Calculated properties

Q: What does DFT-HSE06 give for a neutral Ni-on-Si antisite (Ni_Si) (9-fold site) in Hf₂ZrNi₄Si₄ in C2/m (33-atom supercell, elemental reference states) (remark: doubtful: it includes the strain energy of another functional's geometry)?
A: The defect formation enthalpy ΔH_f is 2.09 eV.

Task: estimate the HISS result for Ti₄Hf₃C₃N₄ in I4mm.
Answer: N(E) within ~0.4 eV of E_F 0.228 states/eV per atom

Q: What does PET-OMAD-S+D3(BJ) (machine-learned potential) give for InGaBP3 in Cm?
A: The formation enthalpy is -0.17 eV/atom.

Task: estimate the mBEEF result for Ca substituting for Mg (site 2 of 2) in Mg6CdZnO8 in Cmmm (1 in 12) (remark: doubtful: it includes the strain energy of another functional's geometry).
Answer: energy of substitution 0.55 eV

Q: What does DFT-HSE06 give for MnTe in F-43m?
A: The volume is 33.1 Å^3/atom.
Experimentally, MnTe (P63/mmc) has a volume of 25.25 Å³/atom (diffraction).

Task: estimate the DFT-r2SCAN result for Ti₆CoCu₅ in C2/m (remark: doubtful).
Answer: volume 14.2 Å^3/atom

Task: estimate the DFT-PBEsol result for substitutional I on the Te site (I_Te) (site 1 of 5) in CdHg₅SeTe₅ in P1 (substituted fraction x = 1/10).
Answer: energy of substitution -0.16 eV

Q: What does DFT-PBEsol give for the (1 1 0) facet of Ti₂FePt in P4/mmm (10.1-Å-thick slab)?
A: The N(E) within ~0.2 eV of E_F is 0.933 states/eV per atom.

Q: What does DFT-HSE06 give for the (1 1 0) facet of CaLaPdAu in F4̄3m (7.6-Å-thick slab)?
A: The theoretical band gap E_g is 0.00 eV.

Task: estimate the PET-MAD-S 1.6 (machine-learned potential) result for the (0 1 0) facet of K₂N₂F in C2/m (3.8-Å-thick slab).
Answer: surface formation energy 0.34 J/m2

Q: What does DFT-r2SCAN give for the (1 0 0) facet of ordered HgS₀.₆Se₀.₄ in C2 (4.7-Å-thick slab)?
A: The E_vac − E_CBM is 3.60 eV.

Task: estimate the PET-OMat-S (machine-learned potential) result for Ta₃W₃Si₂Ge in P6̄2m.
Answer: bulk modulus B_0 228 GPa

Task: estimate the DFT-PBEsol result for a neutral Ti-on-Si antisite (Ti_Si) in TiPtSi in P6₃mc (36-atom supercell, elemental reference states).
Answer: defect formation enthalpy ΔH_f 2.10 eV

Q: What does DFT-HSE06 give for the (1 0 0) facet of ordered In₀.₂Ga₀.₈Sb in Imm2 (8.8-Å-thick slab)?
A: The mean nearest-neighbour distance is 2.666 Å, the z_max − z_min of the slab's atomic positions is 7.321 Å and the closest atom–atom distance is 2.635 Å.

Q: What does DFT-PBEsol give for the (110) surface of HfFe2Ge in Fm-3m (12.5 Å film) (remark: doubtful)?
A: The total magnetic moment per atom is 0.08 μB/atom.

Task: estimate the DFT-PBEsol result for Nb₃CAs in Cmcm.
Answer: theoretical band gap E_g 0.00 eV

Q: What does DFT-PBEsol give for the (112̄0) facet of PtNiO₂ in R3̄m (5.7-Å-thick slab) (remark: not the ground state)?
A: The N(E) within ~0.2 eV of E_F is 0.608 states/eV per atom, the spin polarization near E_F is 26.27 % and the maximum local spin moment is 0.944 μ_B.

Q: What does optB88-vdW give for the (1 1 0) facet of AuGeP₂ in I4̄2d (9.8-Å-thick slab) (remark: doubtful: it includes the strain energy of another functional's geometry)?
A: The surface formation energy is 0.72 J/m2.

Task: estimate the rVV10 result for the (001) surface of Np2Se5 in P42/nmc (10.3 Å film) (remark: doubtful: it includes the strain energy of another functional's geometry).
Answer: surface formation energy 0.52 J/m2

Task: estimate the DFT-PBEsol result for a neutral Y vacancy in MgY2In9 in P4/mmm (24-atom cell).
Answer: N(E) within ~0.4 eV of E_F 0.463 states/eV per atom

Task: estimate the AM05 result for substitutional Ge on the Si site (Ge_Si) in Ir₂Si in Pnma (substituted fraction x = 1/8).
Answer: N(E) within ~0.4 eV of E_F 0.498 states/eV per atom

Q: What does DFT-PBEsol give for substitutional O on the F site (O_F) in AgTeF₆ in P3̄1c (substituted fraction x = 1/24)?
A: The N(E) within ~0.4 eV of E_F is 0.162 states/eV per atom.

Q: What does DFT (LDA) give for a neutral Al-on-B antisite (Al_B) (next to 1 P) in Al₃B₂P₃As₂ in R3m (70-atom supercell, elemental reference states) (remark: doubtful: it includes the strain energy of another functional's geometry)?
A: The defect formation enthalpy ΔH_f is -1.40 eV.

Q: What does MS0 give for a neutral Si-on-Bi antisite (Si_Bi) in a sheet of SiBiTe₃ (supercell size: 30 atoms)?
A: The work function φ is 4.91 eV.